{"compound": "Sn2GeSi7", "space_group": "Cm", "system": "neutral Ge-on-Sn antisite (next to 1 Ge and 3 Si), 30-atom cell", "method": "DFT-PBEsol", "remark": "doubtful: it relaxed to a cell whose proportions differ from the given one's by over 8%", "average DOS within approximately ±0.4 eV of the Fermi level [states/eV per atom]": 0.097}
{"compound": "ScAgO2", "space_group": "P63/mmc", "system": "neutral Ag-on-Sc antisite, 32-atom cell", "method": "DFT-PBE", "average outward relaxation of the first-neighbor shell around the defect [Å]": 0.101, "largest host-atom relaxation distance [Å]": 0.101}
{"compound": "hexagonal WN", "space_group": "P-6m2, no. 187", "system": "O_N, under +0.8% of biaxial strain in the (0001) plane, 12.5% O", "method": "DFT-PBEsol", "average DOS within approximately ±0.4 eV of the Fermi level [states/eV per atom]": 0.485}
{"compound": "Heusler MnCo2Ge", "system": "(110) face, 6.0 Å film", "method": "DFT-PBE", "net spin moment [μB per atom]": 1.07}
{"compound": "Al2InGaP3As", "space_group": "Cm, no. 8", "system": "Zn_Al (next to 2 As and 2 P), 1 in 12", "method": "SevenNet-0 (machine-learned potential)", "energy of substitution [eV]": 0.82}
{"compound": "BiSbSeTe2", "space_group": "P2/m, no. 10", "system": "sheet, 1 layer", "method": "DFT-HSE06", "computed E_g [eV]": 1.13}
{"compound": "ScAlO3", "space_group": "C2/m, no. 12", "system": "(100) face, 18.5 Å film", "method": "DFT-PBE", "remark": "doubtful: it includes the strain energy of another functional's geometry", "γ_surf [J m-2]": 0.53}
{"compound": "CoNiSi4", "space_group": "R-3m, no. 166", "system": "Ge_Si (10-fold site), 1 in 16", "method": "DFT (LDA)", "average DOS within approximately ±0.4 eV of the Fermi level [states/eV per atom]": 0.223}
{"compound": "MgSiN2", "space_group": "R3m, no. 160", "system": "(11-20) face, 4.6 Å film", "method": "DFT-PBE", "valence band maximum below the vacuum level [eV]": 5.03}
{"compound": "Zr", "system": "(111) film, about 10 Å thick, with Ta for the outermost Zr", "method": "DFT-PBEsol", "mean nearest-neighbour distance [Å]": 2.920, "out-of-plane distance between the outermost atoms [Å]": 7.208, "shortest interatomic distance between a substituted site and the remainder of the film [Å]": 2.920}
{"compound": "In3AlGa4As8", "space_group": "Pm, no. 6", "method": "DFT-PBEsol", "computed E_g [eV]": 0.31}
{"compound": "ZrMo2O8", "space_group": "P-3m1, no. 164", "method": "DFT (LDA)", "remark": "doubtful: it includes the strain energy of another functional's geometry", "ΔH_f [eV/atom]": -2.59}
{"compound": "Rh2O3", "space_group": "R-3c", "system": "(0001) surface, 4.7 Å film", "method": "DFT-PBE", "mean nearest-neighbour distance [Å]": 1.955, "z_max − z_min of the slab's atomic positions [Å]": 2.484, "shortest interatomic distance [Å]": 1.933}
{"compound": "KAuO2", "space_group": "P21/c", "method": "SevenNet-l3i5+D3(BJ) (machine-learned potential)", "ΔH_f [eV/atom]": -0.72}
{"compound": "NaLaOSe", "space_group": "R3m, no. 160", "system": "I_Se, 1 in 13", "method": "DFT-PBE", "cell parameter a [Å]": 4.014, "c-axis lattice parameter [Å]": 20.03, "average distance from the impurity site to the 6 nearest atoms [Å]": 3.336, "ΔV/V (per-atom volumes) [%]": 2.936}
{"compound": "1T-PtSe2", "space_group": "P-3m1, no. 164", "system": "sheet, 2 layers", "method": "LDA+SOC", "electron affinity [eV]": 4.86}
{"compound": "ScGe2SbS5", "space_group": "P3m1, no. 156", "system": "sheet, 1 layer", "method": "r2SCAN+rVV10", "hole effective mass (harmonic mean over directions) [mₑ]": 0.473}
{"compound": "Cu2OSe", "space_group": "P-4m2, no. 115", "method": "DFT-PBE", "ΔH_f [eV/atom]": -0.29}
{"compound": "cotunnite (PbCl2)", "space_group": "Pnma", "system": "(010) surface, 6.7 Å film", "method": "DFT-r2SCAN", "electron affinity [eV]": 4.34}
{"compound": "Mg3Sn", "system": "(0001) film, about 10 Å thick, with In for the outermost Mg", "method": "DFT-PBE", "remark": "doubtful", "average DOS within approximately ±0.2 eV of the Fermi level [states/eV per atom]": 0.469}
{"compound": "Mg2SnSiN4", "space_group": "I-4", "system": "Bi substituting for Mg (site 1 of 2), 1 in 8", "method": "BLYP", "remark": "doubtful: it includes the strain energy of another functional's geometry", "energy of substitution [eV]": 6.03}
{"compound": "TiNbO4", "space_group": "Cmmm, no. 65", "system": "(100) face, 13.2 Å film", "method": "DFT-PBE", "remark": "doubtful: it includes the strain energy of another functional's geometry", "γ_surf [J m-2]": 0.45}
{"compound": "AlBN2", "system": "sheet", "method": "DFT-PBEsol", "electron affinity [eV]": 1.98}
{"compound": "Sb2SeTe2", "space_group": "R3m", "system": "sheet, 3 layers", "observed": "bulk Sb2SeTe2 (alloy, R-3m): band gap = 0.38 eV (4.2 K, infrared transmission)", "method": "HSE06@PBE", "computed E_g [eV]": 0.31}